Simulation summary

At the DFT (PBE) level, trigonal CdGeN2 (P3m1) (+1% (0001) biaxial strain) shows an electronic density of states near the Fermi level (within about 0.2 eV) of 0.149 states/eV per atom, an energy relative to the unstrained structure of 1.491 meV per atom, an average in-plane stress (σxx + σyy)/2 (tensile > 0) of 1.965 GPa and a Fermi velocity averaged over the Fermi surface of 1.797 10⁵ m/s.

At the DFT-LDA level, orthorhombic FeTaS4 (Cmmm) shows an electronic density of states near the Fermi level (within about 0.4 eV) of 0.696 states/eV per atom and a maximum site-projected spin moment of 1.033 Bohr magnetons.

At the DFT (PBEsol) level, cubic BaTiO3 (Pm-3m) shows a computed energy gap of 1.76 eV. In the lab, it shows a band gap of 3.41 eV (thermal gap from high-temperature equilibrium conductivity (above 600 C), conductivity minimum vs PO2).

According to DFT (PBE), tetragonal Ta2PbSiGe4 (P-42m) (+2% (001) biaxial strain) has a lattice parameter a of 6.113 angstrom, a lattice constant c of 5.792 angstrom, a density ρ of 6.811 g/cm³, a mean nearest-neighbor separation of 2.534 angstrom, a shortest bond length from Pb to its first coordination sphere of 2.892 angstrom and a d_max from Pb to its first coordination shell of 2.892 angstrom.

At the DFT (PBEsol) level, YGa3N4 (P3m1) (remark: without LO-TO splitting) shows a highest optical phonon frequency at Γ of 719 cm-1.

According to PET-OMat-S (machine-learned potential), Li4AgInSi2 (R-3m) has a formation energy from the elements of -0.14 eV per atom.

At the DFT (PBE) level, RuMn3Se8 (R-3) shows a magnetic moment per atom of 0.26 μB per atom.

At the DFT (PBEsol) level, a free-standing 2D crystal of PdPtSe2S2 (uniaxially strained by +2.25% along a shortest lattice vector, transverse dimensions unchanged) shows an ionization energy of 5.36 eV.

According to DFT (PBE), monoclinic In2GaAlN4 (Cm) (+0.75% [100] uniaxial strain) has an average volume per atom of 13.5 A^3/atom.

According to DFT (PBE), HfZr2O6 (Immm) has a formation energy from the elements of -3.36 eV per atom.

According to DFT (PBEsol), PtMn (P4/mmm) (+1% biaxial strain in the (110) plane, other dimensions held) (remark: not the ground state) has an electronic density of states near the Fermi level (within about 0.2 eV) of 0.568 states/eV per atom, a Fermi velocity averaged over the Fermi surface of 5.081 10⁵ m/s, a spin polarization around the Fermi energy of -9.38 %, a maximum site-projected spin moment of 3.664 Bohr magnetons, an energy relative to the unstrained structure of 3.298 meV per atom and an average in-plane stress (σxx + σyy)/2 (tensile > 0) of 3.965 GPa. Measurements on unstrained PtMn (P4/mmm) find an ordered moment of 4.3 μB (powder, for Mn, 295 K, neutron diffraction).

According to PET-MAD-S 1.6 (machine-learned potential), monoclinic HfZr2TiO8 (Pm) has an average volume per atom of 11.3 A^3/atom.